crystal	space group	observed	functional	bulk modulus [GPa]
Mg2Si2AsP3	#5	-	DFT-r2SCAN	75
Li2TeCl6	#162	-	r2SCAN+rVV10	32
Ag3TaTe4	#215	-	r2SCAN+rVV10	22
Cd3AsCl3	#62	-	r2SCAN+rVV10	36
cubic BaFeO3	#221	bulk modulus = 120 GPa (powder X-ray diffraction in a diamond-anvil cell to 50 GPa)	DFT-r2SCAN	162
Li3Nb3TeO12	#1	-	DFT-r2SCAN	117
CsPd2O3	#166	-	DFT-r2SCAN	68
Li11ZrAs5	#8	-	DFT-r2SCAN	35